Calculated properties

According to DFT-r2SCAN, ScPt (space group Cmcm) has a resistivity times mean free path along worst axis of 29.1 ×10⁻¹⁶ Ω m².
When BaSm2CoO5 (Immm) is measured, the volume is 14.54 Å³/atom (diffraction). According to r²SCAN+U, BaSm2CoO5 (space group Immm) has a volume of 14.5 Å³/atom.
At the r²SCAN+rVV10 level, Ba3Pt2Sb3 (space group Cmcm) shows an electrons per atom (filled shells, Ba 5p) of 6.0, a band centre from the Fermi level (filled shells, Ba 5p) of -13.53 eV, an electrons per atom (filled shells, Pt 5d) of 9.3, a band centre from the Fermi level (filled shells, Pt 5d) of -2.76 eV, an electrons per atom (filled shells, Sb 5s) of 1.7 and a band centre from the Fermi level (filled shells, Sb 5s) of -9.25 eV.
According to r²SCAN+rVV10, C7H4NO4Rh (space group P21/c) has a mean Bader basin volume (N) of 9.3 Å³, a mean Bader basin volume (H) of 5.9 Å³, a mean Bader basin volume (Rh) of 17.8 Å³, a mean Bader basin volume (C) of 9.9 Å³ and a mean Bader basin volume (O) of 16.8 Å³.
According to DFT-r2SCAN, Ba3AgRu2O9 (space group P-3m1) has an electrons per atom (filled shells, O 2p) of 5.0 and a band centre from the Fermi level (filled shells, O 2p) of -2.89 eV.
At the DFT-r2SCAN level, SrAgGa (space group P-6m2) shows a computed band gap of 0.00 eV.
At the r²SCAN+U level, MgV4O10 (space group Pm) shows a bulk modulus of 89 GPa.
At the DFT-r2SCAN level, MgNiSn (space group Pnma) shows a resistivity times mean free path along worst axis of 18.3 ×10⁻¹⁶ Ω m².
At the DFT-r2SCAN level, HfCoRu2C (space group P4/mmm) shows a resistivity times mean free path along worst axis of 30.7 ×10⁻¹⁶ Ω m² and a spin polarisation of current of -53 %.
According to DFT-r2SCAN, HfTi4Nb (space group P21/m) has an electrons per atom (filled shells, Hf 5d) of 3.2, a band centre from the Fermi level (filled shells, Hf 5d) of -1.41 eV, an electrons per atom (filled shells, Ti 3d) of 2.9, a band centre from the Fermi level (filled shells, Ti 3d) of -1.13 eV, an electrons per atom (filled shells, Nb 4d) of 4.5 and a band centre from the Fermi level (filled shells, Nb 4d) of -1.62 eV.
According to r²SCAN+rVV10, Bi4In9Ga3S24 (space group Pm) has a hole density of states mass of 5.0 m_e, an effective density of valence states at 300 K of 2.8e+20 per cm³ and a distance to the next valence band of 0.02 eV.
At the DFT-r2SCAN level, MnRh6SiAs3 (space group P-6m2) shows a field gradient Vzz (Mn) of -0.41 ×10²¹ V/m², a field gradient's asymmetry (Mn) of 0.00, a quadrupole coupling size (Mn) of 3.25 MHz, a highest NQR line (Mn) of 0.975 MHz, a field gradient Vzz (Si) of -0.36 ×10²¹ V/m² and a field gradient's asymmetry (Si) of 0.00.
At the DFT-r2SCAN level, Sc5Ir6In (space group Immm) shows a colour CIELAB (L*) of 77, a colour CIELAB (a*) of 3, a colour CIELAB (b*) of 18 and a colour CIELAB (C*) of 19.
According to DFT-r2SCAN, Ba2Pt4Sn3Bi (space group P-4m2) has an interband ε2 (0.5 eV) of 64, an interband ε2 (0.75 eV) of 39, an interband ε2 (1 eV) of 41, an interband ε2 (1.25 eV) of 31, an interband ε2 (1.5 eV) of 24 and an interband ε2 (2 eV) of 14.
At the DFT-r2SCAN level, Y3Mg3AgAl2 (space group P-62m) shows a colour CIELAB (L*) of 84, a colour CIELAB (a*) of -6, a colour CIELAB (b*) of 9 and a colour CIELAB (C*) of 10.
At the r²SCAN+U level, Tl4CaPu3O12 (space group Im-3m) shows a nearest neighbours (Pu–O) of 1.92 Å, a nearest neighbours (Ca–O) of 2.39 Å and a nearest neighbours (Tl–O) of 3.04 Å.
At the r²SCAN+rVV10 level, Ba2YGaS5 (space group Cmc21) shows a distance to the next valence band of 0.00 eV.
At the DFT-r2SCAN level, YZrCu (space group Cmcm) shows a colour CIELAB (L*) of 79, a colour CIELAB (a*) of 0.00, a colour CIELAB (b*) of 1 and a colour CIELAB (C*) of 1.
According to DFT-r2SCAN, Ca2IrZn3 (space group P63/mmc) has a colour CIELAB (L*) of 78, a colour CIELAB (a*) of 6, a colour CIELAB (b*) of 2 and a colour CIELAB (C*) of 6.
At the DFT-r2SCAN level, barium holmium tantalate (Ba2HoTaO6) (space group Fm-3m) shows an elastic constant (C11) of 315 GPa, an elastic constant (C12) of 75.9 GPa and an elastic constant (C44) of 77.0 GPa.
At the DFT-r2SCAN level, Sr3In3Ga8 (space group Immm) shows a reflectance (450 nm) of 65 %, a reflectance (550 nm) of 63 %, a reflectance (633 nm) of 63 % and a reflectance (650 nm) of 63 %.
At the DFT-r2SCAN level, BaMgGaSn2 (space group I-4m2) shows a colour CIELAB (L*) of 80, a colour CIELAB (a*) of -1, a colour CIELAB (b*) of 2 and a colour CIELAB (C*) of 2.
According to DFT-r2SCAN, CsK3Mg2Sn2 (space group Pm) has a quadrupole coupling size (Mg) of 19.4 MHz and a highest NQR line (Mg) of 5.82 MHz.
At the DFT-r2SCAN level, Cu6TaVS8 (space group P-4m2) shows an electrons per atom (filled shells, Cu 3d) of 9.7, a band centre from the valence band top (filled shells, Cu 3d) of -2.30 eV, an electrons per atom (filled shells, Ta 5d) of 4.0, an electrons per atom (filled shells, V 3d) of 3.9, a band centre from the valence band top (filled shells, V 3d) of -2.95 eV and an electrons per atom (filled shells, S 3p) of 4.7.